DFT results

At the rev-vdW-DF2 level, a neutral missing O atom (next to 1 Si and 2 Ti) in orthorhombic TiSiO₄ (Cmmm) (24-atom supercell) shows a theoretical largest energy gap near the Fermi level of 1.556 eV and a theoretical occupied-unoccupied gap of 0.608 eV.
According to HSE06, orthorhombic TiGeSi₂O₈ (Immm) has a theoretical largest energy gap near the Fermi level of 3.424 eV and a theoretical occupied-unoccupied gap of 3.424 eV.
At the PBE level, substitutional F on the O site in monoclinic LiCrO₂ (C2/m) (1/16 substitution) shows a theoretical largest energy gap near the Fermi level of 0.748 eV and a theoretical occupied-unoccupied gap of 0.447 eV.
According to PBEsol, GeSi7 (P1) has a theoretical largest energy gap near the Fermi level of 0.476 eV and a theoretical occupied-unoccupied gap of 0.476 eV.
According to r2SCAN, monoclinic In₄Ga₃P₆As (Cm) has a theoretical largest energy gap near the Fermi level of 1.156 eV and a theoretical occupied-unoccupied gap of 1.156 eV.
According to PBEsol, substitutional Si on the N site (next to 3 Al and 1 In) in monoclinic ordered In₀.₅Al₀.₅N (Cm) (+1% biaxial strain in the (101̄0) plane (indexed on the ordered cell), 1 in 16) has a theoretical largest energy gap near the Fermi level of 0.402 eV and a theoretical occupied-unoccupied gap of 0.000 eV. Measurements on In0.5Al0.5N (alloy, wurtzite, P63mc) find an optical gap of 2.56 eV (film, sputtered on sapphire, degenerate n-type 10^20-10^21 cm-3, Burstein-Moss shifted).
According to PBE0@PBE, rhombohedral Be₅O₄S (R3m) has a theoretical largest energy gap near the Fermi level of 2.503 eV and a theoretical occupied-unoccupied gap of 2.503 eV.
At the HSE06 level, substitutional Al on the Ge site (site 2 of 2) in monoclinic Ge₂SiN₄ (P2₁/m) (1/8 substitution) shows a theoretical largest energy gap near the Fermi level of 3.628 eV, a theoretical occupied-unoccupied gap of 0.000 eV, a total spin moment per cell of 1 Bohr magnetons and a maximum local spin moment of 0.218 Bohr magnetons.
According to TPSS, a sheet of ordered Hf₀.₈Zr₀.₂S₂ has a theoretical largest energy gap near the Fermi level of 1.231 eV and a theoretical occupied-unoccupied gap of 1.231 eV.
According to optB88-vdW, substitutional Ta on the W site in trigonal ordered W₀.₅Mo₀.₅Se₁.₅Te₀.₅ (P3m1) (1/4 substitution) (remark: doubtful: the moment doesn't fit the electron count, so bands are partly filled on this k-mesh) has a theoretical largest energy gap near the Fermi level of 0.257 eV and a theoretical occupied-unoccupied gap of 0.000 eV.
According to HSE06, a sheet of BiSbSTe₂ has a theoretical largest energy gap near the Fermi level of 1.187 eV and a theoretical occupied-unoccupied gap of 1.187 eV.
At the HSE06 level, a neutral missing Mo atom in 2H-MoTe₂ (P6₃/mmc) (24-atom supercell) (remark: doubtful: the step to a band edge, which was taken from another method's bands, may not hold here) shows a theoretical largest energy gap near the Fermi level of 0.238 eV and a theoretical occupied-unoccupied gap of 0.238 eV. When undoped MoTe2 (2H (alpha), P63/mmc) is measured, the band gap is 0.96 eV (77 K, scanning tunneling spectroscopy).